Computed values

| formula | space group | system | functional | remark | result | experiment |
|---|---|---|---|---|---|---|
| IrCuAl<sub>2</sub> | - | thin (110)-oriented layer, roughly 8 angstroms thick | WC | - | density of states within about 0.2 eV of the Fermi level 0.423 states/eV per atom | - |
| Ti2SnSi3O12 | P1 | - | GGA-PBEsol | - | energy of mixing from TiSiO4 and SnSiO4 in the P2 structure -1.250 meV/atom | - |
| tetragonal digallium pentatelluride | I4/m | - | GGA-PBEsol | - | volume 30.2 Å³/atom | - |
| rhombohedral YAlN<sub>2</sub> (11-20) surface | R-3m | t<sub>film</sub> = 4.8 Å | GGA-PBEsol | - | mean distance to the nearest neighbour 2.057 Å; distance between the film's outermost nuclei 3.422 Å; shortest distance between two atoms 1.915 Å | - |
| tetragonal bismuth(III) oxybromide | - | - | r2SCAN+D3(BJ) | - | volume 21.0 Å³/atom | volume = 20.64 Å³/atom (diffraction) |
| CuAu-ordered In<sub>0.5</sub>Ga<sub>0.5</sub>Sb | P-4m2 | neutral gallium antisite on the antimony site (Ga<sub>Sb</sub>), 32-atom supercell | GGA-PBE | - | mean outward shift of the defect site's first shell of neighbours -0.167 Å; largest shift of a host atom 0.243 Å | - |
| NiAl6 | R-3m | (11-20) surface, 4.2 Å film | GGA-PBEsol | - | surface energy 1.34 J/m2 | - |
| BaZrO3 | I4/mcm | - | GGA-PBE | - | formation energy -3.28 eV/atom | BaZrO3 (Pm-3m): formation enthalpy = -1780 kJ/mol, or -3.689 eV/atom (298 K, Barin's thermochemical tables) |
| monoclinic ordered SnS<sub>0.5</sub>Se<sub>1.5</sub> | Pm | two-dimensional (2D) nanosheet, 2-layer slab | LDA | doubtful | ionization energy 6.18 eV | - |
| rhombohedral K<sub>4</sub>PtNi | R-3m | - | GGA-PBEsol | - | volume 35.1 Å³/atom | - |
| Ga2AlP3 | I-4m2 | (100) surface, 7.7 Å film | PBEsol+D3(BJ) | - | computed band gap 1.23 eV | - |
| trigonal MoSeTe | P3m1 | two-dimensional (2D) nanosheet, layer number N = 1 | GLLB-SC | - | computed smallest direct gap 1.874 eV | - |
| scheelite-type hafnium germanate | - | gallium substitutional on germanium (Ga<sub>Ge</sub>), 1/4 substitution | SevenNet-l3i5 (machine-learned potential) | - | substitution energy 1.21 eV | - |
| Ti2CoAl3 | P4mm | (110) surface, 4.1 Å film | GGA-PBEsol | - | surface energy 1.75 J/m2 | - |
| trigonal HfTiS<sub>2</sub>Se<sub>2</sub> | P-3m1 | bromine substitutional on sulfur (Br<sub>S</sub>), 12.5% Br substitution | vdW-DF-cx | - | density of states within about 0.4 eV of the Fermi level 0.308 states/eV per atom | - |
| strontium | - | thin (10-10)-oriented layer, ≈7 Å thick, Sr → Ca substitution at the outermost Sr sites | RPBE | - | work function 2.52 eV | - |
| orthorhombic Sc<sub>4</sub>AlInN<sub>6</sub> | Cmmm | - | GGA-PBE | - | bulk modulus 193 GPa | - |
| Li3AlH6 | R-3 | Hg substituting for Al (site 2 of 2), 1 in 4 | GGA-PBEsol | doubtful: the moment doesn't fit the electron count, so bands are partly filled on this k-mesh | net spin moment of the cell 0.852 μB; largest spin moment on one atom 0.100 μB | - |
| Al2Ga2PSb3 | Amm2 | - | LDA | - | formation energy -0.18 eV/atom | - |
| trigonal In<sub>3</sub>GaSe<sub>2</sub>S<sub>2</sub> | P3m1 | - | PBE+D3(BJ) | doubtful | mean electronic relative permittivity 7.711; long-wavelength refractive index (mean over directions) 2.777 | - |
| Al3PAsSb | P3m1 | neutral Sb vacancy, 24-atom cell | r²SCAN | - | mean outward shift of the defect site's first shell of neighbours -0.221 Å; largest shift of a host atom 0.444 Å | - |
| monoclinic PdNiSi<sub>2</sub> (100) surface | P2<sub>1</sub> | t<sub>film</sub> = 9.0 Å | LDA | - | density of states within about 0.2 eV of the Fermi level 0.383 states/eV per atom | - |
| rhombohedral PbSiGe<sub>3</sub>C<sub>5</sub> | R3m | - | GFN1-xTB (tight binding) | - | volume 13.0 Å³/atom | - |
| trigonal Mg<sub>2</sub>Zn<sub>2</sub>S<sub>3</sub>Se (11-20) surface | P3m1 | t<sub>film</sub> = 9.9 Å | optB88-vdW | - | ionization energy 6.02 eV | - |
| rhombohedral TiVO<sub>3</sub> | R3c | - | LDA | - | largest spin moment on one atom 1.117 μB | - |
| antifluorite Li2Te | Fm-3m | As substituting for Te, 25% As | GGA-PBE | doubtful: the moment doesn't fit the electron count, so bands are partly filled on this k-mesh | net spin moment of the cell 0.531 μB; largest spin moment on one atom 0.203 μB | - |
| In2SeS | Pmn21 | - | MACE-MPA-0+D3(BJ) (machine-learned potential) | - | formation energy -0.56 eV/atom | - |
| Ag3Cd | P63/mmc | (0001) surface, 4.8 Å film | GGA-PBEsol | - | surface energy 0.88 J/m2 | - |
| tetragonal Cu<sub>15</sub>Al<sub>4</sub> | P4/mmm | lithium substitutional on copper (Li<sub>Cu</sub>) (site 5 of 6), 6.67% Li substitution | r²SCAN | - | lattice constant a 3.616 Å; lattice constant c 17.98 Å; mean distance from the doped site to its 12 nearest neighbours 2.599 Å; change in volume per atom 0.567 % | - |
| orthorhombic ordered W<sub>0.5</sub>Mo<sub>0.5</sub> (010) surface | Pmm2 | t<sub>film</sub> = 11.1 Å | EAM (force field) | - | surface energy 2.39 J/m2 | - |
| tetragonal indium monophosphide | P4/nmm | two-dimensional (2D) nanosheet, 4-layer slab | PBE+D3(BJ) | doubtful | density of states at the Fermi level 0.236 states/eV per atom | - |
| monoclinic magnesium titanium trioxide | C2/m | - | SevenNet-l3i5+D3(BJ) (machine-learned potential) | - | bulk modulus 154 GPa | MgTiO3 (R-3): bulk modulus = 161 GPa (single crystal, high-pressure single-crystal X-ray diffraction) |